Nd5Ir3 (P4/ncc): calculated and measured properties

Formation energy: measured: -478 kJ/mol, or -0.619 eV per atom (formation enthalpy, give or take 0.028, by direct synthesis calorimetry); -477.6 kJ/mol, or -0.6187 eV/atom (formation enthalpy, powder, direct synthesis calorimetry) | calculated: revTPSS -0.496 eV/atom; r2SCAN -0.693 eV/atom